Calculated properties

[PBE] Ba3O9SnTi2 (space group Amm2): formation energy = -2.78 eV atom⁻¹
[LDA] post-perovskite calcium ruthenium trioxide (remark: doubtful: it includes the strain energy of another functional's geometry): formation energy = -2.30 eV atom⁻¹
[PBE] Si2TiZr (space group Pmmm): formation energy = -0.51 eV atom⁻¹
[PBEsol] Hf2O8SnZr (space group I-42m): formation energy = -3.06 eV atom⁻¹
[SevenNet-0 (machine-learned potential)] Cd2SO (space group P4/mmm): formation energy = -0.61 eV atom⁻¹
[LDA] In3NiSn (space group Cm): formation energy = 0.06 eV atom⁻¹
[PBE+U] Co3F6Mn4O6 (space group I-43m): formation energy = -1.86 eV atom⁻¹
[PET-OMat-S (machine-learned potential)] AlAs2In2Sb (space group Imm2): formation energy = -0.24 eV atom⁻¹
[PBE] HgMnSe2 (space group R3m): formation energy = -0.29 eV atom⁻¹
[r²SCAN+rVV10] MoS6Se2W3 (space group Imm2) (remark: doubtful: it includes the strain energy of another functional's geometry): formation energy = -0.89 eV atom⁻¹
[PET-OMat-S (machine-learned potential)] TaMoRuCo (space group Pmmm): formation energy = -0.05 eV atom⁻¹
[r²SCAN+rVV10] ZrNiSi2 (space group Pmn21) (remark: doubtful: it includes the strain energy of another functional's geometry): formation energy = -0.66 eV atom⁻¹
[PBEsol] CrP8V (space group C2): formation energy = -0.41 eV atom⁻¹
[PBE] ZrSe2 (zirconium diselenide) (space group P42/nmc): formation energy = -1.08 eV atom⁻¹
[LDA] MgS3Zn2 (space group Cm), ordered, space group Cm: formation energy = -1.09 eV atom⁻¹
[PBEsol] FeO2Pb (space group P4/mmm) (remark: doubtful: it includes the strain energy of another functional's geometry): formation energy = -1.02 eV atom⁻¹
[LDA] Al4CuPd (space group P4/mmm) (remark: doubtful: it includes the strain energy of another functional's geometry): formation energy = -0.27 eV atom⁻¹
[LAK] MoS4Se4Sn2Zr (space group P3m1) (remark: doubtful: it includes the strain energy of another functional's geometry): formation energy = -0.68 eV atom⁻¹
[MACE-MPA-0 (machine-learned potential)] CoNi2Ru (space group Cmmm): formation energy = 0.14 eV atom⁻¹
[MACE-MPA-0 (machine-learned potential)] SrPbO3 (strontium plumbate) (space group Pm-3m): formation energy = -1.77 eV atom⁻¹; vs experimental value: SrPbO3 (Pnma): formation enthalpy -949.4 kJ/mol (powder, 298.15 K, isoperibol solution calorimetry in 6M HCl)
[r2SCAN] Al4AsP3 (space group Amm2): formation energy = -0.71 eV atom⁻¹
[PET-OMat-S (machine-learned potential)] Co3Ir (space group P-6m2): formation energy = 0.04 eV atom⁻¹
[PBE] BaPbZr2O6 (space group Amm2) (remark: doubtful: it includes the strain energy of another functional's geometry): formation energy = -2.94 eV atom⁻¹
[r2SCAN] InO3Sc (space group R3c): formation energy = -2.81 eV atom⁻¹
[LAK] HgMg5 (space group P2/m) (remark: doubtful: it includes the strain energy of another functional's geometry): formation energy = 0.04 eV atom⁻¹
[RPBE+D3] GaInSeTe (space group R3m): formation energy = -0.43 eV atom⁻¹
[r²SCAN+rVV10] L12 MnNi3 (remark: doubtful: it includes the strain energy of another functional's geometry): formation energy = -0.21 eV atom⁻¹
[SevenNet-l3i5 (machine-learned potential)] Co3Cu3NbOs (space group P-4m2): formation energy = 0.21 eV atom⁻¹
[PET-OMAD-S (machine-learned potential)] Sn2Ge2C (space group Cm): formation energy = 0.47 eV atom⁻¹
[PBE] BGaP2 (space group P-6m2) (remark: doubtful: it includes the strain energy of another functional's geometry): formation energy = 0.44 eV atom⁻¹
[LDA] NbO2SSr (space group P4/mmm): formation energy = -2.60 eV atom⁻¹
[PBE] Mo4N4Ta3W (space group P4mm) (remark: doubtful: it includes the strain energy of another functional's geometry): formation energy = -0.59 eV atom⁻¹